Calculated properties

r²SCAN predicts that the (021) surface of HfTiO4 [P2/c] has an E_surf of 1.43 J/m².
r²SCAN gives witherite (BaCO₃) [Pnma] a V/N of 15.3 A^3/atom. Experiment gives it a volume of 15.23 Å³/atom (diffraction).
r2SCAN+rVV10 gives BeY₆C₅ [P6₃/mcm] a formation energy from the elements of -0.40 eV/atom.
r²SCAN predicts that the (001) face of Zr₂HfAs₃ [I4/mmm] (slab: large) has an adsorption energy E_ads of H at the r2SCAN level of -0.12 eV.
r²SCAN gives Na₂B₅C₂N₃ [C2] a magnetic moment per atom of 0.00 μ_B/atom.
r²SCAN gives Sr4Ca6(O2)(PO4)6 [P-1] a formation energy from the elements of -3.09 eV/atom.
r²SCAN gives Pt₂W [Immm] a formation energy from the elements of -0.35 eV/atom.
r2SCAN+rVV10 gives ScIn2W4N6 [R-3m] a density of 11.64 g/cc, a cohesive energy (E_coh) of 6.18 eV/atom and a DOS(E_F) of 0.341 per eV per atom.
r2SCAN+U with independent particles and HSE06's gap gives VBeLiO₄ [I4̄] (gap: HSE06, wavelength: 589, thickness: 500) a polarization-dependent absorption edge shift of 0.00 eV, an α at λ = 589 nm of 0.00 per μm, a theoretical maximum solar cell efficiency for a film 500 nm thick of 0.0 %, an ion-clamped dielectric constant within the independent-particle approximation (IPA) of 3.62 and an Abbe number (ν_d) of 27.5.
r2SCAN+D3 predicts that Ti₂₀S₂₁ [Pmm2] has an area-normalized exfoliation energy of 44.1 meV Å⁻² and an exfoliation energy without dispersion correction of 9.2 meV Å⁻².
r²SCAN predicts that Ir₃Ni₂Th [P6/mmm] has a V/N of 16.0 A^3/atom.
r²SCAN predicts that CsAg2VSe3S [Ama2] has a magnetic moment per atom of 0.00 μ_B/atom.
r²SCAN predicts that the (111) face of NbZr₄Ge₃ [I4/mcm] has an E_surf of 1.89 J/m².
HSE06 gives ZnLa₂BaSe₅ [I4/mcm] a calculated minimum direct band gap of 1.65 eV.
HSE06 with spin-orbit coupling gives wurtzite-stannite ZnCu₂SiSe₄ a calculated electronic band gap of 1.64 eV. As measured, it has a band gap of 2.15 eV (wurtz-stannite, indirect, E perpendicular to c, extrapolated to 0 K).
HSE06+D3 predicts that Y2Te2Se [R-3m] has a formation energy from the elements of -1.75 eV/atom.
optB86b-vdW gives beta-SnSe a magnetic moment per atom of 0.00 μ_B/atom.
r²SCAN predicts that Ag₇HgAsO₈STe₂ [P2₁] has a V/N of 16.9 A^3/atom.
r2SCAN+rVV10 gives Mo₄PoTe₇ [P3̄m1] a calculated electronic band gap of 0.85 eV.
r²SCAN gives Be₇Co₄Ti₃Si [Fm3̄m] a V/N of 10.4 A^3/atom.
a fit to the RPA's screening (on r2SCAN's bands) predicts that Cd₂Sr₂P₂Se [R3̄m] has a range-separation parameter of 1.22 Å⁻¹.
the study of a defect (r2SCAN, against HSE06's band edges) predicts that the point defect Fᵢ in BeGeN₂ [I4̄2d] has a defect formation energy at mid-gap under the most favorable growth conditions of 6.21 eV and an interstitial incorporation energy of fluorine from its elemental phase, with the Fermi level at the centre of the band gap of 1.72 eV.
PBEsol gives the (100) face of AlLaSrGeO₆ [P4mm] an E_surf of 1.47 J/m².
r²SCAN predicts that Sr2ThSi4O12 [P4/nbm] has an energy relative to the most stable decomposition products of 31 meV per atom.